Computed values

Task: estimate the hybrid DFT (HSE06) result for La2FeAlO6 (I4/m) (remark: not the ground state; doubtful).
Answer: calculated maximum bandgap in the neighbourhood of the Fermi energy 3.503 eV

Task: estimate the hybrid DFT (HSE06) result for Bi_As in Th3P4-type Th₃As₄ (12.5% Bi substitution).
Answer: calculated maximum bandgap in the neighbourhood of the Fermi energy 0.416 eV and calculated ε(lowest unoccupied) − ε(highest occupied) 0.416 eV
In the lab, undoped Th3As4 (I-43d) shows a band gap of 0.39 eV (experimental value quoted from Schoenes et al.).